Calculated properties

Task: estimate the PET-OMat-S+D3(BJ) (machine-learned potential) result for SnHfS2Se2 [P3m1, trigonal] (+3% isotropic strain within the (0001) plane).
Answer: volume 24.4 Å³ per atom

Task: estimate the PBEsol result for Pb2HfTiO6 (lead hafnium titanium oxide) [P4/mmm, tetragonal].
Answer: calculated smallest direct gap 2.209 eV

Task: estimate the HSE06@PBE result for MgZn2O3 (magnesium zinc oxide) [Cm, monoclinic] ([010] axis strained uniaxially by -2%).
Answer: calculated smallest direct gap 3.114 eV
In the lab, MgZn2O3 (alloy, P63mc) shows a band gap of 3.99 eV (film, optical transmission).

Task: estimate the SevenNet-l3i5+D3(BJ) (machine-learned potential) result for BaAl2HfO6 (barium aluminum hafnium oxide) [R32, rhombohedral].
Answer: lowest optical phonon at the zone centre (negative if imaginary) -245.3 cm⁻¹

Q: What does EAM (force field) give for W3Ta5 [Cmm2]?
A: The shear modulus (Hill average) is 92.13 GPa, the Young's modulus (Hill average) is 243.8 GPa, the Poisson's ratio (Hill average) is 0.323, the longitudinal speed of sound in a polycrystal is 4.467 km/s, the transverse speed of sound in a polycrystal is 2.282 km/s and the elastic Debye temperature is 295.5 K.

Task: estimate the MACE-MPA-0 (machine-learned potential) result for Al3NAs2 [P3m1].
Answer: volume 18.5 Å³ per atom

Q: What does HSE06@PBE give for MgZnO2 [R-3m]?
A: The calculated smallest direct gap is 4.539 eV.
Experiment gives MgZnO2 (alloy, P63mc) a band gap of 4.5 eV (film).

Task: estimate the optB88-vdW result for Sc4YN5 (scandium yttrium nitride) [C2/m, monoclinic] (remark: doubtful: the gap is so narrow that the bands may be crossed or inverted).
Answer: calculated band gap 0.07 eV

Q: What does PBE give for intermetallic Zr12Mn5Bi [Immm, orthorhombic]?
A: The calculated gap between filled and empty bands at the mesh's k-points, which can be wider than the band gap (0 if under 0.1 eV) is 0.00 eV.

Task: estimate the PBEsol result for Re2Si (rhenium silicide) [P63/mmc, hexagonal].
Answer: calculated band gap 0.00 eV

Task: estimate the SevenNet-0+D3(BJ) (machine-learned potential) result for ordered WSe1.25Te0.75 [P3m1, trigonal] ([1-100] axis strained uniaxially by -0.5%).
Answer: volume 21.7 Å³ per atom

Task: estimate the PBEsol result for HgMgSeTe [Pmm2, orthorhombic].
Answer: volume 30.5 Å³ per atom

Task: estimate the PBE result for AlInGa2O6 (aluminum indium gallium oxide) [P-3m1, trigonal] (biaxially strained by +1% in the (0001) plane, cell otherwise fixed).
Answer: calculated smallest direct gap 2.131 eV

Q: What does r2SCAN give for intermetallic ScTiGa2 [Pmm2, orthorhombic]?
A: The calculated band gap is 0.00 eV.

Task: estimate the PBEsol result for anti-CdI2-type W2C (+1.6% isotropic strain within the (0001) plane).
Answer: density of states within about 0.2 eV of the Fermi level 0.451 states/eV per atom, mean Fermi velocity 6.962 10⁵ m/s, energy relative to the unstrained cell 8.629 meV/atom and mean in-plane stress, positive in tension 6.960 GPa

Q: What does PBE give for a sheet of SnSe2?
A: The electron affinity is 5.26 eV.

Q: What does LDA give for intermetallic TaWRu2 [Pmmm, orthorhombic]?
A: The volume is 14.8 Å³ per atom.

Q: What does PBE give for rutile-type RuO2?
A: The volume is 10.7 Å³ per atom.
Experimentally, it has a volume of 10.45 Å³/atom (diffraction).

Task: estimate the vdW-DF2 result for Cd3SeTe2 [P3m1, trigonal].
Answer: lowest optical phonon at the zone centre (negative if imaginary) 19.68 cm⁻¹

Task: estimate the PET-OMat-S+D3(BJ) (machine-learned potential) result for Yb2Ti2O7 [Fd-3m].
Answer: volume 11.4 Å³ per atom
Experimentally, it has a volume of 11.48 Å³/atom (293 K, diffraction).

Q: What does PBEsol give for Ba3PbTa2O9 (barium lead tantalum oxide) [P63/mmc, hexagonal]?
A: The hole mass (harmonic mean over directions) is 0.882 m_e.

Task: estimate the PBEsol result for LiSb3O8 [P21/c, monoclinic] (pressurized to 3 GPa).
Answer: lattice constant a 5.612 Å, lattice constant b 4.689 Å, lattice constant c 10.30 Å, density 6.172 g/cm³, mean distance to the nearest neighbour 1.977 Å and shortest distance from Li to its first shell of neighbours 1.991 Å
Experimentally, LiSb3O8 (P21/c) has a = 5.602 Å (powder, X-ray diffraction, on the paper's own axes).

Q: What does PET-MAD-S 1.6 (machine-learned potential) give for ZrNi4As2 [P42/mnm] (-1% biaxial strain in the (001) plane)?
A: The volume is 13.0 Å³ per atom.

Q: What does PBEsol give for HgTe (mercury telluride) [I-4m2, tetragonal]?
A: The bulk modulus is 42 GPa.
As measured, HgTe (4-coordinated) has a bulk modulus of 42.3 GPa.

Task: estimate the PBE+D3(BJ) result for MgGePAs [R3m, rhombohedral].
Answer: density of states within about 0.2 eV of the Fermi level 0.341 states/eV per atom

Task: estimate the LDA result for Ba2SrTi3O9 (barium strontium titanium oxide) [Pm, monoclinic] (+1.6% isotropic strain within the (001) plane).
Answer: mean electron mass 0.72 electron masses

Task: estimate the MS2 result for HfZrNiP (hafnium zirconium nickel phosphide) [P21/m, monoclinic].
Answer: density of states within about 0.2 eV of the Fermi level 0.696 states/eV per atom

Q: What does HSE06@PBE give for a sheet of TlGaSeTe?
A: The calculated band gap is 1.94 eV.

Q: What does PET-OMat-S (machine-learned potential) give for CsKHfF6 (cesium potassium hafnium fluoride) [P3m1, trigonal] (+1.2% isotropic strain within the (0001) plane)?
A: The energy relative to the unstrained cell is 0.710 meV/atom and the mean in-plane stress, positive in tension is 0.495 GPa.

Q: What does r2SCAN+D4 give for Cu2InGaO4 [P-6m2]?
A: The elastic constant C33 is 438.3 GPa and the elastic constant C44 is 23.45 GPa.

Q: What does rSCAN give for HfWO4 (hafnium tungsten oxide) [P4/mmm, tetragonal] (+3% isotropic strain within the (110) plane)?
A: The density of states within about 0.2 eV of the Fermi level is 0.786 states/eV per atom.

Q: What does PBE+D3(BJ) give for MoSeTe [P-3m1, trigonal] (-1.2% isotropic strain within the (0001) plane)?
A: The lowest optical phonon at the zone centre (negative if imaginary) is 31.67 cm⁻¹.